Calculated properties

HSE06@PBE run on Sb2SeTe2 in Cm finished: calculated smallest direct gap = 0.312 eV [observed: Sb2SeTe2 (alloy, R-3m): band gap = 0.38 eV (4.2 K, infrared transmission)]
RPBE run on L10 NiZn(1 1 0) surface, d_slab = 9.4 Å (remark: doubtful: it includes the strain energy of another functional's geometry) finished: surface energy = 1.3 J/m²
PBEsol run on ScSi2NbO8 in I-4m2, neutral Si vacancy (site 2 of 2), 36-atom cell finished: mean outward shift of the defect site's first shell of neighbours = -0.291 Å, largest shift of a host atom = 0.619 Å
r²SCAN+rVV10 run on Lu4P2S3 in P-6m2, Si substituting for P (site 2 of 2), 1 in 6 (remark: doubtful) finished: net spin moment of the cell = 0.407 μB, largest spin moment on one atom = 0.073 μB
revTPSS run on Au3In in Pmmn, Cd substituting for In, 12.5% Cd finished: density of states within about 0.4 eV of the Fermi level = 0.297 states/eV per atom
HSE06@PBE run on rock-salt magnesium monosulfide(0 0 1) surface, d_slab = 10.4 Å finished: electron affinity = 2.3 eV
MEAM (force field) run on CoNi₂Al₃ in P2₁/m (remark: doubtful: it relaxed to a cell whose proportions differ from the given one's by over 8%) finished: lowest optical phonon at the zone centre (negative if imaginary) = 87.75 cm⁻¹
LDA run on In3GaSe3S in P3m1, Si substituting for Ga, 1 in 4 (remark: doubtful: it includes the strain energy of another functional's geometry) finished: substitution energy = 1.5 eV
PBE run on MgMnGe in P4/nmm finished: net moment = 0.7 μB per atom
HSE06 run on w-indium mononitride(101̄0) surface, d_slab = 9.3 Å finished: calculated band gap = 1.0 eV [observed: bulk InN (wurtzite, P63mc): band gap = 0.7 eV (298 K, approximate)]
r2SCAN run on CaPt₅ in P6/mmm finished: calculated band gap = 0.0 eV
HSE06@PBE run on ordered In₀.₅GaAl₀.₅O₃ in R3 finished: calculated widest gap near the Fermi level = 4.343 eV, calculated gap between filled and empty levels = 4.343 eV
PBE run on nickel monoaluminide (NiAl) in P6/mmm, (101̄1) facet, d_slab = 4.8 Å (remark: doubtful: it includes the strain energy of another functional's geometry) finished: surface energy = 2.4 J/m²
PET-OMat-S (machine-learned potential) run on In in Im-3m finished: elastic constant C11 = 43.30 GPa, elastic constant C12 = 35.20 GPa, elastic constant C44 = -0.10 GPa
PBE+D3(BJ) run on ordered Ge₀.₅Si₀.₅O₂(0 1 0) surface in Cmmm, d_slab = 12.3 Å (remark: doubtful: it includes the strain energy of another functional's geometry) finished: surface energy = 1.3 J/m²
LDA run on thallium monoselenide (TlSe) in I4/mcm finished: lattice constant a = 7.829 Å, lattice constant c = 6.888 Å [observed: a = 8.03, c = 7.014 Å]
GFN1-xTB (tight binding) run on Si4GeC in Pm, Ga substituting for Si (site 7 of 8), 1 in 24 finished: density of states within about 0.4 eV of the Fermi level = 0.254 states/eV per atom
MACE-MPA-0+D3(BJ) (machine-learned potential) run on Na2Sb2TeSe3 in Pm finished: energy of formation = -0.6 eV per atom
HSE06 run on Al₂InGa₃Sb₆(101̄0) surface in P31m, d_slab = 19.7 Å finished: calculated smallest direct gap = 1.220 eV
MACE-MPA-0 (machine-learned potential) run on WTiO₄ in P2/c (remark: doubtful: it relaxed to a cell whose proportions differ from the given one's by over 8%) finished: lowest optical phonon at the zone centre (negative if imaginary) = 75.95 cm⁻¹
rev-vdW-DF2 run on PtZnO₂ in P4/nmm finished: volume = 12 Å³ per atom
PBEsol run on Al₂NP in R3m, neutral aluminum vacancy (4-fold site), biaxially strained by -1.5% in the (0001) plane (ordered-cell indices), supercell of 28 atoms, chemical potentials of the pure elements finished: defect formation energy = 1.0 eV
r²SCAN+SOC run on TiSnSe₄ in P2/m (remark: doubtful: it includes the strain energy of another functional's geometry) finished: energy of formation = -0.8 eV per atom
r2SCAN run on auricupride (Cu₃Au), (1 1 1) facet, d_slab = 6.4 Å (remark: doubtful: the k-mesh, or the interpolation on it, may be too coarse) finished: density of states within about 0.2 eV of the Fermi level = 0.477 states/eV per atom
PBEsol run on PbMgSSe(112̄0) surface in R3m, d_slab = 6.0 Å finished: calculated band gap = 0.9 eV
MACE-MPA-0 (machine-learned potential) run on ordered Mg₀.₅Zn₀.₅Te(1 0 0) surface in Pmn2₁, d_slab = 6.7 Å finished: surface energy = 0.2 J/m²
r2SCAN run on LiMnNbO₄ in P4₃22, neutral lithium vacancy, 28-atom supercell, referenced to the pure elements (remark: doubtful: it includes the strain energy of another functional's geometry) finished: defect formation energy = 3.5 eV
revTPSS run on corundum-type gallium sesquioxide(0001) surface, d_slab = 4.5 Å finished: electron affinity = 3.8 eV [observed: Ga2O3 (C2/m): electron affinity = 4 eV (approximate)]
HSE06 run on matlockite-type barium hydride chloride(1 0 0) surface, d_slab = 11.1 Å finished: electron affinity = 1.1 eV
LDA run on LuIn₃ in Pm3̄m (remark: doubtful) finished: mean Fermi velocity = 7.344 10⁵ m/s
PBEsol run on Al5P2As3 in Imm2, (100) surface, 5.9 Å film finished: mean distance to the nearest neighbour = 2.384 Å, distance between the film's outermost nuclei = 4.476 Å, shortest distance between two atoms = 2.330 Å
HSE06 run on ZrPtSi(0 1 0) surface in Pnma, d_slab = 5.9 Å finished: calculated band gap = 0.0 eV